Calculated properties

| formula | space group | system | measured | theory | remark | result |
|---|---|---|---|---|---|---|
| rhombohedral LaGaO3 | R-3c | P substituting for O, 16.7% P | - | PBEsol | - | total spin magnetic moment of the cell 0.936 μB; maximum site-projected spin moment 0.416 μB |
| Al2NbHf3C2 | P3m1, trigonal | substitutional Ge on the Al site (GeAl) (next to 6 Al, 3 Hf and 3 Nb), site fraction 1/8 | - | HSE06 | - | substitution energy E_sub -0.33 eV |
| MoSeTe | - | P substituting for Te in a sheet, 1 in 12 | - | r2SCAN | - | total spin magnetic moment of the cell 1 μB; maximum site-projected spin moment 0.244 μB |
| ReMo4S8Se2 | Cm, monoclinic | isolated sheet, 2 ML | - | r2SCAN+D3(BJ)+SOC | - | theoretical energy gap 0.00 eV |
| Cu4Ni4Pd(0 0 1) surface | I4/mmm, tetragonal | 3.5 Å thick film | - | HSE06 | - | maximum site-projected spin moment 1.003 μB |
| AlRhRuNb | P4mm, tetragonal | - | - | r2SCAN | - | lattice parameter along the a axis 3.007 Å; c-axis lattice parameter 6.433 Å; mass density 9.246 g/cm3; mean nearest-neighbour (NN) spacing 2.613 Å; minimum nearest-neighbour distance 2.586 Å |
| γ-InSe | R3m | - | band gap = 1.25 eV (γ, single crystal, 298 K, PL peak energy, exfoliated multilayer flake about 20 nm thick, photoluminescence) | HSE06+D3(BJ) | - | theoretical maximum bandgap in the neighbourhood of the Fermi energy 1.196 eV; theoretical E_LUMO − E_HOMO 1.196 eV |
| monoclinic Gd2O3 | C2/m | Ta substituting for Gd (site 1 of 3), 1 in 12 | - | PBEsol | - | total spin magnetic moment of the cell 75 μB; maximum site-projected spin moment 6.799 μB |
| In2GaAlP4 | Pc | neutral P vacancy (next to 1 Ga and 3 In), 32-atom cell, from the pure elements | - | mBEEF | doubtful: it includes the strain energy of another functional's geometry | E_form 2.48 eV |
| TiAg2Cs2S4 | P4_2/mcm, tetragonal | substitutional Nb on the Ti site (NbTi), site fraction 1/4 | undoped TiAg2Cs2S4 (P42/mcm): band gap = 2.44 eV (optical absorption) | SCAN+rVV10 | - | theoretical maximum bandgap in the neighbourhood of the Fermi energy 1.547 eV; theoretical E_LUMO − E_HOMO 0.078 eV |
| ordered Tl2S0.5Se0.5 | C2/m, monoclinic | - | - | vdW-DF2 | doubtful: it includes the strain energy of another functional's geometry | E_f -0.43 eV/atom |
| SrAl2H2 | P-3m1 | (11-20) surface, 13.5 Å film | - | PBEsol | - | theoretical energy gap 0.00 eV |